| compound | space group | case | functional | remark | result | experimental value |
|---|---|---|---|---|---|---|
| monoclinic Sn$_3$PtS$_5$Se$_3$ | Pm, no. 6 | phosphorus substituting for sulfur ($\mathrm{P_{S}}$) (site 1 of 5), 1/10 substitution | PBEsol+SOC | doubtful: the moment doesn't fit the electron count, so bands are partly filled on this k-mesh | computed largest spacing between adjacent energy levels near the Fermi level 0.352 eV; computed ε(lowest unoccupied) − ε(highest occupied) 0.000 eV | - |
| orthorhombic Ba$_3$CaSe$_4$ | Cmmm, no. 65 | arsenic substituting for selenium ($\mathrm{As_{Se}}$) (next to 5 Ba and 1 Ca), 1/16 substitution | DFT-HSE06 | - | computed largest spacing between adjacent energy levels near the Fermi level 1.012 eV; computed ε(lowest unoccupied) − ε(highest occupied) 0.895 eV; total spin moment m$_s$ of the cell 1 μB | - |
| rhombohedral Ca$_3$ScCoO$_6$ | R$\bar{3}$c, no. 167 | - | DFT-HSE06 | - | computed largest spacing between adjacent energy levels near the Fermi level 4.668 eV; computed ε(lowest unoccupied) − ε(highest occupied) 4.668 eV | - |
| Ca2Nb2O7 | Fd-3m | Te substituting for Ca, 1 in 8 | DFT-HSE06 | - | computed largest spacing between adjacent energy levels near the Fermi level 1.261 eV; computed ε(lowest unoccupied) − ε(highest occupied) 1.217 eV; total spin moment m$_s$ of the cell 2 μB | undoped Ca2Nb2O7 (phase not stated): band gap = 4.3 eV (powder) |
| ZnTe (zinc telluride) | - | - | DFT-HSE06 | - | computed largest spacing between adjacent energy levels near the Fermi level 2.160 eV; computed ε(lowest unoccupied) − ε(highest occupied) 2.160 eV | band gap = 2.26 eV (cubic, 300 K) |
| monoclinic TlIn$_4$I$_5$ | C2/m, no. 12 | neutral indium-site vacancy ($\mathrm{V_{In}}$) (site 2 of 2), cell size N$_{atoms}$ = 30 | DFT-HSE06 | - | computed largest spacing between adjacent energy levels near the Fermi level 1.576 eV; computed ε(lowest unoccupied) − ε(highest occupied) 0.000 eV | - |
| monoclinic Mg$_2$Si$_2$PAs$_3$ | C2, no. 5 | - | DD-RSH-CAM | - | computed largest spacing between adjacent energy levels near the Fermi level 1.908 eV; computed ε(lowest unoccupied) − ε(highest occupied) 1.908 eV | - |
| pyrite-type GeN$_2$ | - | silicon substituting for nitrogen ($\mathrm{Si_{N}}$), 1/16 substitution | DFT-HSE06 | - | computed largest spacing between adjacent energy levels near the Fermi level 1.924 eV; computed ε(lowest unoccupied) − ε(highest occupied) 0.000 eV | - |
| cubic AgBC$_4$N$_4$ (silver tetracyanoborate) | P$\bar{4}$3m, no. 215 | - | DFT-HSE06 | - | computed largest spacing between adjacent energy levels near the Fermi level 6.115 eV; computed ε(lowest unoccupied) − ε(highest occupied) 6.115 eV | - |
| hexagonal K$_6$CdTe$_4$ | P6$_3$mc, no. 186 | neutral potassium-site vacancy ($\mathrm{V_{K}}$) (9-fold site), cell size N$_{atoms}$ = 44 | DFT-PBEsol | - | computed largest spacing between adjacent energy levels near the Fermi level 1.697 eV; computed ε(lowest unoccupied) − ε(highest occupied) 0.000 eV | undoped K6CdTe4 (P63mc): band gap = 2.51 eV (powder, optical) |
| orthorhombic Sc$_2$Te$_3$ (scandium(III) telluride) | Immm, no. 71 | neutral fluorine in an interstitial position ($\mathrm{F_{i}}$), cell size N$_{atoms}$ = 45 | DFT-r2SCAN | doubtful | computed largest spacing between adjacent energy levels near the Fermi level 0.459 eV; computed ε(lowest unoccupied) − ε(highest occupied) 0.000 eV | - |
| CaPS$_3$ | - | neutral sulfur-on-phosphorus antisite defect ($\mathrm{S_{P}}$) in a sheet, cell size N$_{atoms}$ = 40 | r²SCAN+D3(BJ)-ATM | - | computed largest spacing between adjacent energy levels near the Fermi level 1.449 eV; computed ε(lowest unoccupied) − ε(highest occupied) 0.833 eV | - |
| monoclinic Mn$_2$GeBr$_6$ | C2/m, no. 12 | sulfur substituting for bromine ($\mathrm{S_{Br}}$) (next to 2 Ge and 1 Mn), 1/24 substitution | PBE0-1/3 | - | computed largest spacing between adjacent energy levels near the Fermi level 2.826 eV; computed ε(lowest unoccupied) − ε(highest occupied) 2.125 eV; total spin moment m$_s$ of the cell 39 μB; maximum atom-resolved spin moment 4.594 μB | - |
| hexagonal GeSb4Te7 | P-3m1 | C substituting for Ge, 1 in 4 | DFT-HSE06 | - | computed largest spacing between adjacent energy levels near the Fermi level 0.584 eV; computed ε(lowest unoccupied) − ε(highest occupied) 0.584 eV | GeSb4Te7 (amorphous): optical gap = 0.5 eV (film, optical transmission) |
| PbZnTe$_2$ | - | neutral zinc-site vacancy ($\mathrm{V_{Zn}}$) in a sheet, cell size N$_{atoms}$ = 36 | DFT-HSE06 | - | computed largest spacing between adjacent energy levels near the Fermi level 1.635 eV; maximum atom-resolved spin moment 0.136 μB | - |
| monoclinic Bi$_2$Se$_3$O$_{10}$ | C2/c, no. 15 | lead substituting for bismuth ($\mathrm{Pb_{Bi}}$), 1/4 substitution | DFT-HSE06 | - | computed largest spacing between adjacent energy levels near the Fermi level 3.575 eV; computed ε(lowest unoccupied) − ε(highest occupied) 1.428 eV; total spin moment m$_s$ of the cell 1 μB; maximum atom-resolved spin moment 0.311 μB | - |